First-principles data

When Li3Ni2CoO6 [C2/m] is calculated with r²SCAN+U, the mean atomic volume is 8.3 Å³ per atom.
We ran r2SCAN on Ba8AgAu2N [Cmmm] and found that its Ba 5d PDOS at E_F (states/eV/Ba atom) is 0.91, its Ag 4d PDOS at E_F (states/eV/Ag atom) is 0.024, its Au 5d PDOS at E_F (states/eV/Au atom) is 0.027 and its N 2p PDOS at E_F (states/eV/N atom) is 0.19.
Experiment gives TiNb2O7 (alloy, C2/m) a refractive index of 2.37 (at 589 nm, spectroscopic ellipsometry). When TiNb2O7 [P1, No. 1] is calculated with r²SCAN shifted to the HSE06 gap, the n_∞ is 2.19, the optical permittivity ε_opt is 4.80, the n(589 nm) is 2.27, the long-wavelength refractive-index anisotropy is 0.043, the Δn at 589 nm is 0.044 and the Abbe's number is 21.
We ran r2SCAN on Ca2Pd4InGe3 [P-4m2] and found that its shortest Pd–Ge bond length is 2.44 angstrom, its shortest Pd–In bond length is 2.66 angstrom and its shortest Ca–Pd bond length is 3.24 angstrom.
When ScCo3C [Pm-3m, No. 221] is calculated with r2SCAN, the unscreened free-electron (Drude) plasma energy is 3.31 eV, the lowest plasmon frequency is 15.89 eV, the total solar absorptance of an opaque surface is 53 %, the luminous transmittance of a 10 nm thick film is 23 % and the average imaginary part of the interband relative permittivity (800–2500 nm) is 16.
We ran r²SCAN+rVV10 on Cs2ZrAs2 [Ibam, No. 72] and found that its shortest Zr–As bond length is 2.62 angstrom and its shortest Cs–As bond length is 3.64 angstrom.
We ran r2SCAN on Au3ZnAl [Cmcm, No. 63] and found that its avg. Bader charge (Au) is -0.86 e, its avg. Bader charge (Zn) is 0.65 e and its avg. Bader charge (Al) is 1.93 e.
We ran r²SCAN+U on NiFe3V2(PO4)6 [P1, No. 1] and found that its nickel 3d occupation number per atom is 8.2, its VBM-referenced center of mass of the occupied Ni 3d partial DOS is -2.27 eV, its iron 3d occupation number per atom is 5.6, its VBM-referenced center of mass of the occupied Fe 3d partial DOS is -6.01 eV, its vanadium 3d occupation number per atom is 3.0 and its VBM-referenced center of mass of the occupied V 3d partial DOS is -2.67 eV.
We ran r2SCAN on ZrO2 [Pnma, No. 62] and found that its avg. Bader charge (Zr) is 2.67 e and its avg. Bader charge (O) is -1.34 e.
We ran r²SCAN+rVV10 on RbC6HO4Cl2·2H2O [P21/c, No. 14] and found that its electric field gradient V_zz at Rb is 3.61 ×10²¹ V/m², its Rb-site field-gradient asymmetry parameter is 0.43, its absolute value of the nuclear quadrupole coupling constant of rubidium is 11.7 MHz and its highest zero-field quadrupole resonance frequency of the Rb nuclei is 6.01 MHz.
We ran r²SCAN+rVV10 on C8H5FeNO2S [P21/m, No. 11] and found that its absolute value of the nuclear quadrupole coupling constant of sulfur is 35.8 MHz and its highest zero-field quadrupole resonance frequency of the S nuclei is 17.9 MHz.
When C8H16Ba2O14 [P-1, No. 2] is calculated with r²SCAN+SOC, the spin-orbit-induced spin splitting in the valence band is 0.00 meV, the valence-band spin-splitting constant is 0.00 eV Å, the magnitude of the conduction-band spin splitting is 0.00 meV and the spin-splitting coefficient α_CB is 0.00 eV Å.